Simulation summary

We ran PBEsol on a sheet of Ga4TeSeS2 (-1.5% uniaxial strain along a shortest lattice vector) and found that its harmonic mean of the directional hole effective masses is 0.204 m0, its E_strained − E_unstrained is 1.730 meV per atom and its 2D uniaxial stress σ (positive in tension) is -1.152 N/m.
We ran PBEsol on Pt4CoNi5 (space group P4/mmm) and found that its near-Fermi-level density of states (DOS, window half-width ≈ 0.2 eV) is 1.468 states/eV per atom, its spin polarization near E_F is -52.22 %, its maximum local spin moment is 1.808 μ_B, its magnetocrystalline anisotropy K per atom (K > 0 for an easy axis) is 0.379 meV per atom, its K_u is 4.905 MJ/m³ and its orbital moment m_orb of the most strongly magnetic element is 0.075 μ_B.
We ran PBEsol on cubic CuAl2O4 (copper aluminate) (space group Fd-3m) (under uniaxial strain of -0.5% in the [001] direction) and found that its V/N is 9.4 A^3/atom. Measurements on unstrained CuAl2O4 (Fd-3m) find a volume of 9.40 Å³/atom (diffraction).
We ran PBEsol on rhombohedral LaGaO3 (space group R-3c) and found that its V/N is 11.7 A^3/atom. Experiment gives LaGaO3 (R-3c) a volume of 11.91 Å³/atom (diffraction).
When rhombohedral SrIn2SnO6 (space group R-3) (ε_biax = +1% in the (0001) plane) is calculated with PBEsol (remark: doubtful), the harmonic mean of the directional hole effective masses is 2.554 m0.
We ran PBEsol on tetragonal SnGe4Se3Te2 (space group I4mm) (under biaxial strain of +2% in the (110) plane, other dimensions fixed) (remark: doubtful: the gap is so narrow that the bands may be inverted) and found that its harmonic mean of the directional hole effective masses is 0.155 m0.
When Pt2AgCu3Al2 (space group R3m) is calculated with LAK (remark: doubtful: it includes the strain energy of another functional's geometry), the E_f is -0.37 eV atom⁻¹.
When tetragonal Cu2CdGeTe4 (space group I-42m) (ε_biax = +2.4% in the (001) plane) is calculated with SOGGA, the V/N is 28.0 A^3/atom.